Calculated properties

DFT (LDA) predicts that rhombohedral ScYO3 (R3c, no. 161) (uniaxially strained by -2.25% along [0001]) has a hole mass (harmonic mean over directions) of 1.269 m_e, an energy relative to the unstrained cell of 3.143 meV/atom and a uniaxial stress, positive in tension of -3.368 GPa.

LDA+U predicts that trigonal CoCl2 (cobalt chloride) (P-3m1, no. 164) has a largest spin moment on one atom of 2.614 μB. In the lab, CoCl2 (rhombohedral, R-3m) shows an ordered moment of 3.1 μB (for Co, neutron diffraction).

DFT-r2SCAN gives VPtSi (F-43m) a net moment of 0.33 μB/atom.

optB88-vdW gives Li (Im-3m) a bulk modulus of 14 GPa. In experiments on it, the bulk modulus is 11.6 GPa (300 K).

DFT-PBE predicts that orthorhombic HfSiO4 (hafnium silicate) (Cmmm, no. 65) has a static permittivity of 24.9. As measured, HfSiO4 (amorphous) has a static permittivity of 11.

MACE-MPA-0 (machine-learned potential) gives tetragonal CsMn2P2 (I4/mmm, no. 139) a volume of 21.5 Å³/atom. When it is measured, the volume is 23.87 Å³/atom (diffraction).

DFT-PBEsol predicts that cubic double perovskite barium zinc tungstate (+2.4% [110] uniaxial strain, lateral dimensions fixed) has a computed band gap of 2.95 eV.

DFT-PBEsol predicts that Li3Al2As2 (C2/m) has a density of states within about 0.2 eV of the Fermi level of 0.261 states/eV per atom.

PET-MAD-S 1.6 (machine-learned potential) gives rhombohedral LiBiSe2 (R-3m, no. 166) a lowest optical phonon at the zone centre (negative if imaginary) of 55.26 cm⁻¹.

r²SCAN+SOC gives t-hafnium oxide a lowest optical phonon at the zone centre (negative if imaginary) of 57.45 cm⁻¹.

DFT-PBEsol gives trigonal ZnHg2STe2 (P3m1, no. 156) a shear modulus (Hill average) of 16.21 GPa, a Young's modulus (Hill average) of 43.76 GPa, an elastic constant C11 of 74.03 GPa, an elastic constant C12 of 36.01 GPa, an elastic constant C13 of 33.17 GPa and an elastic constant C33 of 86.13 GPa.

HSE06@PBE predicts that Cd3ZnS4 (P3m1) (+2.4% biaxial strain in the (0001) plane, other dimensions held) has a computed smallest direct gap of 2.285 eV.

PBE+U predicts that rhombohedral MnNbVO6 (R3, no. 146) has a volume of 13.2 Å³/atom.

WC gives SnSi7 (P3m1) an energy of formation of 0.09 eV/atom.

MACE-MPA-0 (machine-learned potential) predicts that KScAlTaO6 (P4mm) has a volume of 11.9 Å³/atom.

DFT-PBE predicts that cubic NiPt (Pm-3m, no. 221) (at 1.5 gigapascals) has a volume of 13.2 Å³/atom.